DFT results

Task: estimate the PBEsol result for a neutral missing Ga atom (next to 1 As and 3 Sb) in Ga4AlAs2Sb3 (space group No. 8) (30-site supercell, all Δμ = 0 relative to the elemental phases).
Answer: formation energy 2.14 eV

Task: estimate the TASK result for CaMg2Cu4 (space group No. 139).
Answer: density of states within about 0.4 eV of the Fermi energy 0.336 states/eV per atom

Task: estimate the HSE06 result for the (110) surface of Ti2VSn (space group P4/mmm) (11.7 Å film).
Answer: E_vac − E_F 4.59 eV

Task: estimate the r2SCAN result for a neutral interstitial Li atom in double perovskite Ba2MoNiO6 (40-site supercell, all Δμ = 0 relative to the elemental phases) (remark: not the ground state).
Answer: formation energy 1.02 eV

Q: What does r2SCAN give for a (010) slab of MgCdS2 (space group No. 8) (t_film = 6.1 Å)?
A: The theoretical smallest valence-to-conduction band gap at the same k-point is 2.942 eV.

Task: estimate the LDA result for the (10-11) surface of Ni2AuSn2Sb2 (space group R-3m) (11.0 Å film).
Answer: E_vac − E_F 4.42 eV

Experiment gives Sr2NiWO6 (I4/m) an optical gap of 3.17 eV (from a Tauc plot for direct transitions, at room temperature, by diffuse reflectance, on a powder).
Task: estimate the r2SCAN result for Cu at the Ni position in tetragonal Sr2NiWO6 (substituted fraction x = 1/4) (remark: doubtful).
Answer: theoretical largest gap near E_F 0.829 eV and theoretical energy gap between occupied and unoccupied states 0.130 eV

When GeO2 (rutile, P42/mnm) is measured, the band gap is 4.6 eV (single crystal, spectroscopic ellipsometry).
Task: estimate the GW (G0W0 from r2SCAN) result for GeO2 (space group Pnma).
Answer: theoretical smallest valence-to-conduction band gap at the same k-point 5.779 eV

Task: estimate the N12 result for Al at the Co position in Ti3NbRu3Co (space group No. 38) (substituted fraction x = 1/4).
Answer: density of states within about 0.4 eV of the Fermi energy 0.708 states/eV per atom, spin polarization around the Fermi energy 4.83 %, total spin moment m_s of the cell 4.354 Bohr magnetons and largest local magnetic moment (spin contribution) 1.181 Bohr magnetons

Q: What does r2SCAN give for neutral antisite Sn on the In sublattice (next to 1 In, 6 Ni and 2 Sn) in Ni2InSn (space group No. 25) (24 atoms/cell)?
A: The mean outward relaxation of the nearest neighbours around the defect is -0.006 Å and the displacement d_max of the most displaced host atom is 0.030 Å.

Q: What does HSE06 give for In at the Sn position in SrIrZnSn (space group No. 160) (substituted fraction x = 1/8)?
A: The substitution energy is 0.47 eV.

Q: What does HSE06 give for RbSnCl3 (space group No. 11)?
A: The V/N is 35.3 A^3/atom.

Q: What does AM05 give for Ca2SnBiO6 (space group No. 146)?
A: The density of states within about 0.4 eV of the Fermi energy is 0.218 states/eV per atom.

Task: estimate the r2SCAN result for a (100) slab of Fe5Co3 (space group No. 139) (t_film = 4.0 Å) (remark: doubtful).
Answer: spin polarization around the Fermi energy -47.15 %

Q: What does HISS give for the (100) surface of Sc2NiIn2Sn4 (space group Cmmm) (4.2 Å film)?
A: The density of states within about 0.2 eV of the Fermi energy is 0.446 states/eV per atom.

Task: estimate the PBEsol result for Co2NiAu6Ga6 (space group R3).
Answer: V/N 16.2 A^3/atom